Simulation summary

compound	space group	case	theory	remark	result	measured
1T-TiS2	-	geometry: r2SCAN-rVV10	RPA	-	cohesive energy 4.76 eV per atom	cohesive energy = 4.94 eV per atom (heats of formation)
β-GeS2	-	-	HSE	-	formation energy -0.4 eV/atom	formation enthalpy = -125 kJ/mol (at 298 K, by fluorine bomb calorimetry)
spinel MnCr2S4	Fd-3m	-	GGA-PBEsol	-	lattice constant a 9.859 Å	a = 10.11 Å (spinel)
Ba4Ru3O10	Cmce	-	PBE0	-	calculated band gap 2.4 eV	-
Ba4Cu3Ge20	Pm-3n	-	r²SCAN	-	longitudinal speed of sound 4.27 km/s; transverse speed of sound 2.35 km/s; Debye temperature 275 K	Debye temperature = 258 K (clathrate, single crystal, single-crystal X-ray diffraction)
CsErZnTe3	Cmcm	-	rVV10	4f levels left out	calculated band gap 1.2 eV	band gap = 2.12 eV (approximate value)
KZn4(BO3)3	P2/c	-	GGA-PBEsol	-	lattice constant a 6.928 Å; lattice constant b 4.992 Å; lattice constant c 12.535 Å; cell angle β 93.52 degrees	-
LiF	Fm-3m	-	BLYP	-	formation energy -3.1 eV/atom	formation enthalpy = -147.45 kcal/mol, or -3.197 eV/atom (single crystal, 298.15 K)
BiMg2VO6	Pnma	-	r²SCAN	-	electronic permittivity 3.77	-
BaSO4	Pnma	-	GGA-PBEsol	-	calculated band gap 6.2 eV	-
P2Se5	P21/c	-	r²SCAN	-	lattice constant a 7.063 Å; lattice constant b 21.169 Å; lattice constant c 5.968 Å; cell angle β 114.17 degrees	-
rock-salt NaBr	Fm-3m	-	rev-vdW-DF2	-	longitudinal speed of sound 3.47 km/s; transverse speed of sound 2.00 km/s; Debye temperature 221 K	longitudinal speed of sound = 3.33 km/s (NaCl structure, polycrystal, derived from elastic constants and density, VRH average), transverse speed of sound = 1.912 km/s (rock salt, 300 K, Hill average of single-crystal elastic constants, ultrasonic pulse), Debye temperature = 224 K (calorimetric, from low-temperature T^3 dependence)
beta-pyrochlore CsOs2O6	-	-	PBE0	-	lattice constant a 10.145 Å	a = 10.149 Å (β-pyrochlore)
chalcopyrite AgGaS2	-	-	revPBE+D3	-	calculated least direct gap 1.21 eV	band gap = 2.73 eV
CaZn2N2	P-3m1	-	rev-vdW-DF2	-	formation energy -0.5 eV/atom	-
pyrite-type MnTe2	Pa-3	-	r²SCAN	-	calculated band gap 0.0 eV	-
rock-salt CeN	-	-	GGA-PBEsol	-	volume 16 Å³/atom	volume = 15.73 Å³/atom (diffraction)
A15 Mo3Ga	-	-	MACE-MPA-0 (a learned potential that was trained on PBE), at its own relaxed structure and not DFT's	-	formation energy -0.2 eV/atom	formation enthalpy = -66.4 kJ/mol (powder, high-temperature direct synthesis calorimetry)
KCu3S2	C2/m	on the r2SCAN structure	mBJ	-	calculated least direct gap 1.40 eV	band gap = 1.46 eV (powder, UV-vis absorption)
stolzite (PbWO4)	-	-	r2SCAN+rVV10	-	isotropic shear modulus 27.7 GPa; isotropic Young's modulus 74.6 GPa; isotropic Poisson's ratio 0.346; elastic constant C11 122 GPa; elastic constant C12 78.3 GPa; elastic constant C13 57.4 GPa	-
Na3MoO4Cl	P4/nmm	-	RPBE	-	volume 18 Å³/atom	volume = 16.66 Å³/atom (296 K, diffraction)
antifluorite Li2Te	-	-	PET-OMATPES (a learned potential that was trained on r2SCAN), at its own relaxed structure and not DFT's	-	volume 23 Å³/atom	volume = 22.93 Å³/atom (diffraction)
rhombohedral BiFeO3	-	-	optB88-vdW	-	calculated least direct gap 0.95 eV	-
Eu2ZnGe2OS6	P-421m	-	r2SCAN+rVV10	-	lattice constant a 9.316 Å; lattice constant c 6.106 Å	a = 9.397, c = 6.159 Å (powder XRD)
Pd2ZrIn	Fm-3m	-	r2SCAN+D4	-	formation energy -0.8 eV/atom	-
rock-salt BaSe	-	-	PBE0	-	bulk modulus 38 GPa	bulk modulus = 43.4 GPa
Ti3AlC2 MAX phase	-	-	AM05	-	longitudinal speed of sound 8.97 km/s; transverse speed of sound 5.58 km/s; Debye temperature 791 K	longitudinal speed of sound = 8880 m/s (312 MAX phase), transverse speed of sound = 5.44 km/s (polycrystal, ultrasonic pulse-echo), Debye temperature = 765 K (312 MAX phase, calorimetric)
Zn2Mo3O8	P63mc	-	r2SCAN0	-	volume 11 Å³/atom	volume = 10.94 Å³/atom (diffraction)
zircon-type TbVO4	-	-	r²SCAN	-	volume 13 Å³/atom	volume = 13.44 Å³/atom (diffraction)
KV2O4(IO3)3	Ima2	-	rVV10	-	calculated band gap 1.5 eV	-
BaEu2ZnO5	Pnma	-	B3LYP	-	formation energy -2.7 eV/atom	-
CuSe3Br	Pmna	-	HSE06, Reuss's bound, as under hydrostatic pressure	-	bulk modulus 14 GPa	-